First-principles data

[PBE] ilmenite nickel titanium oxide (space group R-3, no. 148): total magnetic moment per atom = 0.40 μB per atom; vs experimental value: saturation moment per atom 0.446 μB (in a saturating field, 1.5 K, pulsed-field magnetisation)